First-principles data

ordered InTe<sub>0.5</sub>Se<sub>0.25</sub>S<sub>0.25</sub>, two-dimensional structure by MACE-MPA-0 (machine-learned potential) => formation enthalpy -0.44 eV per atom
monoclinic Ga<sub>5</sub>AlPN<sub>2</sub>As<sub>3</sub> [Pm] by SCAN (remark: doubtful: it includes the strain energy of another functional's geometry) => formation enthalpy -0.25 eV per atom
tetragonal ordered Ga<sub>0.2</sub>Al<sub>0.8</sub>P [I-4] by PBE+D3(BJ) (remark: doubtful: it includes the strain energy of another functional's geometry) => formation enthalpy -0.59 eV per atom
trigonal Cu<sub>2</sub>Al<sub>3</sub> [P-3m1] by MACE-MPA-0 (machine-learned potential) => formation enthalpy -0.17 eV per atom
orthorhombic ordered W<sub>0.5</sub>Mo<sub>0.5</sub>S<sub>2</sub> [Cmmm] by GGA-PBE (remark: doubtful: it includes the strain energy of another functional's geometry) => formation enthalpy -0.45 eV per atom
GaSe [P-6m2] by r2SCAN+rVV10 (remark: doubtful: it includes the strain energy of another functional's geometry) => formation enthalpy -0.67 eV per atom [lab value: formation enthalpy -159 kJ/mol, or -0.824 eV/atom (298 K)]
monoclinic Al<sub>6</sub>As<sub>2</sub>PSb<sub>3</sub> [Cm] by GGA-PBE (remark: doubtful: it includes the strain energy of another functional's geometry) => formation enthalpy -0.30 eV per atom
monoclinic ordered PtGe<sub>0.5</sub>Si<sub>0.5</sub> [P2<sub>1</sub>] by GGA-PBEsol => formation enthalpy -0.46 eV per atom